First-principles data

AgAl in P4/mmm; EAM (force field); volume: 16.7 Å^3/atom [measured: AgAl (R-3m): volume = 17.18 Å³/atom (diffraction)]
AlSc₂N₃ in P3̄m1, neutral Al vacancy, 24 atoms/cell; DFT (r2SCAN) (remark: doubtful: the moment doesn't fit the electron count, so bands are partly filled on this k-mesh); net μ_spin per cell: 1.959 Bohr magnetons; largest atomic spin magnetic moment: 0.223 Bohr magnetons
ordered Ge₀.₅Si₀.₅O₂ in Cmmm, (100) surface, slab thickness = 6.1 Å; DFT (PBE); ⟨dNN⟩: 1.755 Å; film thickness t from the outermost nuclear positions: 5.850 Å; minimum nearest-neighbour distance: 1.672 Å
LAH (LiAlH₄) in P4̄3m, (110) surface, slab thickness = 8.5 Å; DFT-LDA; EA: 3.30 eV
AlNiCo₂ in I4/mmm; DFT (PBE); net spin moment: 0.73 μB per atom
orthorhombic tridymite (silicon dioxide) in C222₁, (110) surface, slab thickness = 13.2 Å; HSE06@PBE; calculated electronic band gap: 3.48 eV [measured: bulk SiO2 (amorphous, fused silica): band gap = 8.7 eV]
ordered YSc₁.₅AlIn₀.₅N₄ in Pmm2; DFT (PBE); electron effective mass m*: 0.33 m_0
WMoSi4 in C2/m, (100) surface, 7.8 Å film; DFT (PBE); N(E) within ~0.2 eV of EF: 0.514 states/eV per atom
tantalum diantimonide (TaSb₂) in C2/m, (001) surface, slab thickness = 14.3 Å; DFT (PBEsol); specific surface energy: 1.82 J m⁻²
platinum(IV) sulfide (PtS₂) in Pa3̄, (111) surface, slab thickness = 10.1 Å; DFT (PBEsol); ⟨dNN⟩: 2.368 Å; film thickness t from the outermost nuclear positions: 8.925 Å; minimum nearest-neighbour distance: 2.328 Å
InAg, film, in (100) orientation,, approximately 7 Å thick, indexed in the ordered unit cell, with Bi on the outermost In sites; rev-vdW-DF2 (remark: doubtful: this method may have relaxed the cell to another structure than the given one); WF: 4.53 eV
Al₂CTe in R3m, (112̄0) surface, slab thickness = 5.4 Å; r2SCAN+SOC (remark: doubtful: it includes the strain energy of another functional's geometry); specific surface energy: 0.74 J m⁻²
M'-YTaO4 in P2/c; PW91; calculated direct band gap: 4.334 eV [measured: YTaO4 (C2/c): band gap = 5.0 eV (transmittance)]
CdI2-type magnesium bromide, S dopant on a Br site, -0.5% biaxial strain in the (0001) plane, 1/18 doping; r2SCAN+D3(BJ) (remark: doubtful: it includes the strain energy of another functional's geometry); substitutional energy: 2.53 eV
ordered Hf₀.₅Zr₀.₅GeS in P4mm, neutral S on the Ge site, 24 atoms/cell; DFT (PBEsol); N(E) within ~0.4 eV of EF: 0.275 states/eV per atom
LiInO in P4/mmm; DFT (PBE); volume: 13.9 Å^3/atom